{"compound": "CaGe2MgRh2", "space_group": "P-3m1", "method": "PBEsol+DMFT", "largest lasting magnetic moment of any d shell in the paramagnetic regime [Bohr magnetons]": 0.052, "largest instantaneous d-electron local moment [Bohr magnetons]": 1.103, "effective mass enhancement": 1.062}
{"compound": "Zr2InN", "space_group": "R-3m", "method": "OFR2", "density of states within about 0.2 eV of the Fermi energy [states/eV per atom]": 0.437, "average Fermi velocity [10⁵ m/s]": 3.768}
{"compound": "GaRhRuZr", "space_group": "F-43m", "method": "MS0", "density of states within about 0.2 eV of the Fermi energy [states/eV per atom]": 0.065}
{"compound": "Bi2O5Si", "space_group": "Cmc2_1", "system": "-1.5% (100) biaxial strain, out-of-plane dimension fixed", "method": "r2SCAN", "average distance from each atom to its closest neighbor [angstrom]": 1.893, "shortest Si nearest-neighbour distance [angstrom]": 1.605, "distance from silicon to the furthest atom in its first coordination sphere [angstrom]": 1.656}
{"compound": "CuTiZr2", "space_group": "P4/mmm", "system": "+3% (100) biaxial strain, out-of-plane dimension fixed", "method": "HSE06", "lowest optical-branch frequency at the BZ center (negative for an imaginary mode) [1/cm]": 109.2}
{"compound": "IrNbRu", "space_group": "P6_3/mmc", "method": "MACE-MPA-0 (machine-learned potential)", "E_f [eV per atom]": -0.33}
{"compound": "CdI4Na2", "space_group": "Cmmm", "method": "PBEsol", "volume [Å^3/atom]": 36.0}
{"compound": "Ag2S3Si", "space_group": "Cc", "system": "at 6 GPa", "method": "HSE06", "calculated direct band gap [eV]": 2.907}
{"compound": "BaBiSe3", "space_group": "C2/m", "method": "PET-OMat-S (machine-learned potential)", "volume [Å^3/atom]": 36.0, "experiment": "BaBiSe3 (P212121): volume 30.14 Å³/atom (diffraction)"}
{"compound": "HfO4Sn", "space_group": "P2/c", "method": "r2SCAN", "calculated E_gap [eV]": 4.10}
{"compound": "Ba2HgNi", "space_group": "R3m", "method": "vdW-DF3-opt2", "density of states within about 0.2 eV of the Fermi energy [states/eV per atom]": 0.872, "average Fermi velocity [10⁵ m/s]": 3.021}
{"compound": "AsSeTlZn", "space_group": "R3m", "method": "r²SCAN-L", "E_f [eV per atom]": -0.27}
{"compound": "CdTe5", "space_group": "P2/m", "method": "MS1", "density of states within about 0.4 eV of the Fermi energy [states/eV per atom]": 0.438}
{"compound": "AlMgS4Sc", "space_group": "Imma", "method": "DD-RSH-CAM", "calculated direct band gap [eV]": 2.595}
{"compound": "As2Ga3InSb2", "space_group": "R3m", "method": "vdW-DF2", "E_f [eV per atom]": -0.21}
{"compound": "Sc4S", "space_group": "R-3m", "method": "r²SCAN+D3(BJ)", "volume [Å^3/atom]": 22.4}
{"compound": "Al2NP", "space_group": "Pmn2_1", "system": "-2% equibiaxial strain in (001)", "method": "r2SCAN", "volume [Å^3/atom]": 14.2}
{"compound": "Li2HgBr4", "space_group": "I-42m", "system": "at 1.5 GPa", "method": "r2SCAN", "calculated E_gap [eV]": 2.76}
{"compound": "CuLiTe", "space_group": "F-43m", "method": "SG4", "remark": "doubtful", "mean electronic dielectric constant ε∞": 9.750, "long-wavelength refractive index n∞ averaged over polarisation directions": 3.123}
{"compound": "zircon-type LuO4V", "space_group": "I4_1/amd", "system": "at 6 GPa", "method": "PBEsol", "volume [Å^3/atom]": 12.2, "experiment": "LuO4V (I41/amd) at ambient pressure: volume 12.80 Å³/atom (298 K, diffraction)"}
{"compound": "CuGaNi2", "space_group": "I-4m2", "method": "LDA", "volume [Å^3/atom]": 11.0}
{"compound": "F2Na", "space_group": "C2/m", "method": "r2SCAN", "ε(0)": 12.0}
{"compound": "BaSiF6", "space_group": "R-3", "method": "r²SCAN+D3(BJ)-ATM", "ε(0)": 9.2}
{"compound": "Pt3Cu2", "space_group": "R-3m", "system": "at 4 GPa", "method": "PBEsol", "lowest optical-branch frequency at the BZ center (negative for an imaginary mode) [1/cm]": 48.34}